r2SCAN run on orthorhombic intermetallic TiPd2 [Immm] finished: D_calc = 9.474 g/cm^3, average nearest-neighbour interatomic distance = 2.678 Å, length of lattice vector a = 3.084 Å, lattice parameter b = 3.422 Å, c lattice constant = 8.659 Å, mean Ti-site bond distance (CN = 12) = 2.793 Å
LDA (VWN) run on rhombohedral barium zirconium phosphide BaZrP2 [R-3m] finished: electronic density of states near the Fermi level (within about 0.2 eV) = 0.199 states/eV per atom, mean Fermi speed = 5.425 10⁵ m/s
HSE06 run on tetragonal NaBTiO4 [I-4] finished: calculated smallest direct gap = 6.032 eV
WC run on tetragonal nickel aluminum germanide Ni2AlGe [P4/mmm] finished: average volume per atom = 12.1 A^3/atom
LDA run on rhombohedral magnesium cadmium mercury selenide MgCd3HgSe5 [R3m] (remark: doubtful: the gap is so narrow that the bands may be crossed or inverted) finished: calculated smallest direct gap = 0.104 eV
HSE06 run on GaAl2N3 [P-3m1], +1.2% shear strain between [0001] and [1-100] finished: calculated Eg = 4.20 eV; vs experiment: GaAl2N3 (alloy, P63mc): band gap = 4.87 eV (film, optical transmittance and reflectance)
Stillinger-Weber (force field) run on rhombohedral cadmium mercury zinc selenide Cd3HgZn3Se7 [R3m] (remark: without LO-TO splitting) finished: ω_max(Γ) = 319 cm^-1
PET-OMat-S (machine-learned potential) run on tetragonal intermetallic Ta3VCr8 [P-4m2] finished: average volume per atom = 13.5 A^3/atom
PBEsol run on LaPtIn3 [I4mm], +1% biaxial strain in the (001) plane finished: lowest optical-branch frequency at the BZ center (negative for an imaginary mode) = 29.35 cm^-1
r²SCAN0 run on rhombohedral scandium cobalt hydride ScCoH6 [R-3m] finished: calculated Eg = 2.32 eV
PBEsol run on RuRh2In [Fm-3m] finished: lowest optical-branch frequency at the BZ center (negative for an imaginary mode) = 96.91 cm^-1
Stillinger-Weber (force field) run on monoclinic ZnCd3Hg2Se4Te2 [Cm] finished: bulk modulus = 50 GPa
HSE06 run on BaInSnH [P3m1] finished: average volume per atom = 26.8 A^3/atom
HSE06 run on tetragonal rubidium silver cadmium telluride RbAgCdTe2 [I-4m2], fixed RbNaCdTe2 cell finished: calculated Eg = 1.42 eV
AM05 run on tetragonal strontium nickel ruthenium germanide SrNiRuGe2 [I-4m2], +3% (001) biaxial strain finished: average volume per atom = 18.4 A^3/atom
r²SCAN+rVV10 run on FePt [Amm2] finished: electronic density of states near the Fermi level (within about 0.2 eV) = 0.563 states/eV per atom, spin polarization near EF = -46.18 %, largest single-site spin moment (m_max) = 3.222 μB; vs experiment: FePt (CuAuI type, P4/mmm): ordered moment = 2.8 μB (for Fe, 300 K, atomically ordered)